Calculations on Li$_{2}$CrSe$_{2}$ (P-4m2, no. 115) with MACE-MPA-0 (machine-learned potential) yield a polycrystalline shear modulus in the Voigt-Reuss-Hill approximation of 14.12 GPa, an E$_{Hill}$ of 36.19 GPa, a second-order elastic constant C$_{11}$ of 52.18 GPa, a second-order elastic constant C$_{12}$ of 15.51 GPa, a second-order elastic constant C$_{13}$ of 18.26 GPa and a second-order elastic constant C$_{33}$ of 40.79 GPa. With rVV10, we obtain for NiPS$_{3}$ (C2/m, no. 12) (+1.5% biaxial strain in the (001) plane, other dimensions held) a largest atomic spin magnetic moment of 1.194 Bohr magnetons, a strain-induced change in total energy of 4.520 meV atom⁻¹ and a mean in-plane stress (negative in compression) of 2.474 GPa. In the lab, unstrained NiPS3 (monoclinic layered honeycomb, C2/m) shows an ordered moment of 1.05 μB (for Ni, quoted from earlier experiment). With PBE, we obtain for Ga$_{2}$AlNP$_{2}$ (Imm2, no. 44) a theoretical bandgap energy of 0.36 eV. With TPSS, we obtain for HfZrTiN3 (C2/m) (remark: doubtful: it includes the strain energy of another functional's geometry) a formation enthalpy of -1.75 eV per atom. With SevenNet-l3i5 (machine-learned potential), we obtain for RuCo2NiSi8 (P2/m) (-3.6% biaxial strain in the (100) plane, other dimensions held) a strain-induced change in total energy of 41.17 meV atom⁻¹ and a mean in-plane stress (negative in compression) of -14.68 GPa. With SevenNet-0 (machine-learned potential), we obtain for Au3Bi3In2Sn (P3m1) a cell volume per atom of 27.7 Å3/atom. Calculations on delta2-MoN with LDA (remark: doubtful: it includes the strain energy of another functional's geometry) yield a formation enthalpy of -0.83 eV per atom. In the lab, MoN (phase not stated) shows a formation enthalpy of -17 kcal/mol. With PET-MAD-S 1.6 (machine-learned potential), we obtain for Ta$_{5}$N$_{6}$ (P6$_{3}$/mcm, no. 193) (+2% biaxial strain in the (0001) plane, other dimensions held) a strain-induced change in total energy of 16.70 meV atom⁻¹ and a mean in-plane stress (negative in compression) of 11.50 GPa. With SevenNet-0 (machine-learned potential), we obtain for HfNb$_{2}$TiO$_{8}$ (Pm, no. 6) a cell volume per atom of 12.0 Å3/atom. Calculations on MgZn2O3 (P3m1) (+0.75% biaxial strain in the (0001) plane) with r2SCAN yield a theoretical bandgap energy of 1.69 eV. Experiment gives MgZn2O3 (alloy, P63mc) a band gap of 3.99 eV (film, optical transmission). Calculations on ZrTiO4 (C2/m) (+1.5% biaxial strain in the (010) plane) with r2SCAN yield a theoretical direct gap E$_{g}$,dir of 3.887 eV. Experimentally, unstrained ZrTiO4 (alloy, Pbcn) has a band gap of 3.65 eV (diffuse reflectance at room temperature). With PBE, we obtain for MoWB2 (I41md) a cell volume per atom of 10.5 Å3/atom. With AM05, we obtain for MgO (F-43m, no. 216) a theoretical direct gap E$_{g}$,dir of 3.515 eV. Measurements on MgO (Fm-3m) find a band gap of 7.8 eV (direct). With GFN1-xTB (tight binding), we obtain for ordered GaP$_{0.75}$As$_{0.25}$ (Amm2, no. 38) (remark: without LO-TO splitting) a highest optical phonon frequency at Γ of 311 cm⁻¹. Calculations on Pb$_{2}$TiRuO$_{6}$ (P4/mmm, no. 123) with RPBE (remark: doubtful: it includes the strain energy of another functional's geometry) yield a formation enthalpy of -1.42 eV per atom. Calculations on GaAl$_{2}$ (P-3m1, no. 164) with PBEsol yield a cell volume per atom of 16.5 Å3/atom.